DFT results

| formula | symmetry | system | theory | remark | result | experiment |
|---|---|---|---|---|---|---|
| Cu2Sb-type MnAlGe | P4/nmm, no. 129 | +2% uniaxial strain along [001], other dimensions held | r2SCAN-L | - | theoretical E_g 0.00 eV | unstrained MnAlGe (P4/nmm): band gap 0 eV (metallic, no gap) |
| C54 TiGe2 | Fddd | - | r²SCAN | - | room-temperature resistivity 13.9 micro-ohm cm | resistivity 20 μΩ cm |
| KLiTe | P-6m2, no. 187 | - | GGA-PBEsol | - | mass per unit volume 3.099 g/cm3; mean nearest-neighbor separation 3.014 Å; lattice parameter a 4.667 Å; cell length c 4.932 Å; average Te-site bond length (3 nearest neighbors) 2.694 Å | - |
| HfSc3Co2 | Fmm2, no. 42 | - | GGA-PBEsol | without LO-TO splitting | top zone-centre optical mode 239 1/cm | - |
| Na2Ag2ThS4 | C2/m, no. 12 | - | r²SCAN | - | frequency of the lowest Γ-point optical mode (negative values denote imaginary frequencies) 42.15 1/cm; mean high-frequency relative permittivity 5.236; mean long-wavelength refractive index 2.288 | - |
| HgAlSBr | Cm, no. 8 | - | GGA-PBEsol | - | E_f -0.78 eV per atom | - |
| ordered AlP0.5As0.5 | Pmc21, no. 26 | +1.5% uniaxial strain along [100] | GGA-PBEsol | - | frequency of the lowest Γ-point optical mode (negative values denote imaginary frequencies) 71.49 1/cm; lattice thermal conductivity (κ_xx + κ_yy + κ_zz)/3 at 300 K 37.35 W/mK; mean κ_lat of the monoisotopic crystal at T = 300 K 37.35 W/mK | - |
| Zr2N2O | I4/mmm, no. 139 | - | r²SCAN | - | mass per unit volume 4.219 g/cm3; mean nearest-neighbor separation 2.043 Å; lattice parameter a 4.014 Å; average Zr-site bond length (5 nearest neighbors) 2.122 Å | - |